Simulation summary

beta-gallium(II) sulfide (P6$_{3}$/mmc, hexagonal) by PBEsol+D3 -> mean atomic volume 20.9 Å3/atom; vs experimental value: volume 21.57 Å³/atom (diffraction)
CsAgPo (P4/nmm, tetragonal), +3% biaxial strain in the (001) plane, other dimensions held by CAM-B3LYP+SOC -> calculated band gap 2.34 eV